Compound & Space group & Case & Theory & Remark & Result & experiment \\
\hline
HfZrO4 & P-4m2 & -1.6% biaxial strain in the (001) plane & GGA-PBEsol & without LO-TO splitting & top optical phonon 690 cm-1 & - \\
In2S3 & R-3c & +3% biaxial strain in the (11-20) plane & PET-OMat-S (machine-learned potential) & - & volume 23.6 Å³/atom & unstrained In2S3 (R-3c): volume = 21.83 Å³/atom (diffraction) \\
MnS2 & Pnnm & +1.5% biaxial strain in the (001) plane & SevenNet-l3i5 (machine-learned potential) & - & volume 14.3 Å³/atom & unstrained MnS2 (Pa-3): volume = 18.76 Å³/atom (diffraction) \\
Ti2RuFeO6 & R3 & -1.5% uniaxial strain along [11-20] & PET-MAD-S 1.6 (machine-learned potential) & - & volume 9.8 Å³/atom & - \\
TiWO5 & I4mm & at 9 GPa & GGA-PBE & - & change in volume -6.578 % & - \\
InNbO2Te2 & P21 & +1% uniaxial strain along [001] & HSE06@PBE & - & computed band gap 0.96 eV & - \\
CrVO4 & Cmmm & - & GGA-PBE & - & lattice constant a 6.360 Å; lattice constant b 6.432 Å; lattice constant c 2.882 Å; density 4.702 g/cm³; mean distance to the nearest neighbour 1.916 Å & - \\
stannite-type Cu2HgSiTe4 & - & +1.5% uniaxial strain along [110], other dimensions held & r²SCAN & - & computed band gap 0.17 eV & - \\
cubic PbTiO3 & Pm-3m & started as Pmmm & HSE & - & computed band gap 2.72 eV & - \\
Ge3Si & C2/m & - & Tersoff (force field) & - & volume 21.9 Å³/atom & - \\
SiGe7 & P-43m & -2% biaxial strain in the (110) plane & Tersoff (force field) & - & volume 21.6 Å³/atom & - \\
Sc5GaN6 & P4/mmm & - & r²SCAN & without LO-TO splitting & top optical phonon 733 cm-1 & - \\
Cs2RbLaCl6 & Fm-3m & - & revPBE & doubtful: it includes the strain energy of another functional's geometry & energy of formation -2.16 eV/atom & - \\
Nb2TiVSe8 & C2/m & +1.5% biaxial strain in the (001) plane, other dimensions held & GGA-PBEsol & - & net moment 0.18 μB/atom & - \\
CuAlCl4 & P2/m & +2.4% uniaxial strain along [100] & PBE+D4 & - & computed band gap 1.46 eV & unstrained CuAlCl4 (P-42c): optical gap = 4.3 eV (powder, diffuse reflectance edge) \\
CuSnO2 & P4mm & - & rev-vdW-DF2 & - & lattice constant a 3.828 Å; lattice constant c 4.370 Å; density 5.557 g/cm³; mean distance to the nearest neighbour 2.025 Å; shortest distance from Cu to its first shell of neighbours 1.947 Å; longest distance from Cu to its first shell of neighbours 1.947 Å & - \\
MgCoO3 & Pm-3m & - & GGA-PBEsol & - & lowest optical phonon at the zone centre (negative if imaginary) -231.2 cm⁻¹ & - \\
Na2CrO2 & Immm & - & optB88-vdW & - & density of states within about 0.2 eV of the Fermi level 0.576 states/eV per atom; spin polarisation near the Fermi level 75.30 %; largest spin moment on one atom 3.083 μB & - \\
GaNbO4 & P21/c & - & SevenNet-l3i5 (machine-learned potential) & - & bulk modulus 223 GPa & - \\
PdPtGeSi & Pm & -3.6% uniaxial strain along [001] & MACE-MPA-0 (machine-learned potential) & - & volume 15.7 Å³/atom & - \\
C & Fd-3m & -1.5% biaxial strain in the (001) plane, other dimensions held & GGA-PBE & - & mean electron mass 0.40 m_e & unstrained C (diamond, Fd-3m): electron mass = 0.386 m_e (single crystal, conductivity, time-resolved cyclotron resonance) \\
W2Mo3N5 & P-6m2 & - & MACE-MPA-0 (machine-learned potential) & - & elastic constant C44 185.6 GPa & - \\
C36 TiCo2 & P63/mmc & -1% uniaxial strain along [0001] & GGA-PBEsol & - & lattice constant a 4.653 Å; lattice constant c 14.96 Å; density 7.849 g/cm³; mean distance to the nearest neighbour 2.430 Å; shortest distance from Ti to its first shell of neighbours 2.687 Å; longest distance from Ti to its first shell of neighbours 2.850 Å & unstrained TiCo2 (C36, MgNi2 type, P63/mmc): a = 4.72, c = 15.37 Å \\
CdSiO3 & C2/m & - & GGA-PBE & doubtful & hole mass (harmonic mean over directions) 2.314 m_e & - \\